Computed values

Formula  Space group  System  Method  Remark  Result  expt.
spinel LiTi2O4  Fd-3m  -  optB86b-vdW  the same as without the splitting, since it is a metal in optB86b-vdW  highest Γ-point phonon frequency including LO-TO splitting 626 cm^-1  -
blue bronze K3Mo10O30  -  -  r²SCAN  -  compressional wave velocity v_p 4.82 km s⁻¹; shear-wave speed 2.88 km s⁻¹; characteristic Debye temperature Θ 353 K  K0.30MoO3 (alloy, C2/m): Debye temperature 320 K (calorimetric, low-temperature specific heat)
BaSi2O5  Pnma  -  GGA-PBE  of the electrons alone, at long wavelengths  refractive index n 1.65; birefringence Δn 0.0303  refractive index 1.617 (sanbornite (β, orthorhombic), at 589 nm, single value for biaxial crystal)
malayaite (CaSnSiO5)  -  -  r2SCAN+D3  -  cell parameter a 6.660 Å; lattice parameter b 8.886 Å; c 7.139 Å; crystallographic angle β 113.35 deg  a = 6.668 Å (X-ray diffraction, on the paper's own axes)
defect chalcopyrite HgGa2Se4  -  geometry from r2SCAN plus rVV10 nonlocal correlation  G0W0 from PBE  -  calculated bandgap energy 1.90 eV  band gap 1.95 eV (defect chalcopyrite, 298 K)
CsDyZnTe3  Cmcm  -  MS2  -  cell volume per atom 36.1 Å³/atom  volume 35.46 Å³/atom (153 K, diffraction)
Cu2NiSn  Fm-3m  -  LDA  -  cell volume per atom 12.9 Å³/atom  volume 13.26 Å³/atom (diffraction)
CrB  Cmcm  -  BEEF-vdW, with its ensemble's spread  -  formation energy from the elements -0.51 eV per atom  formation enthalpy -75.3 kJ/mol (298.15 K)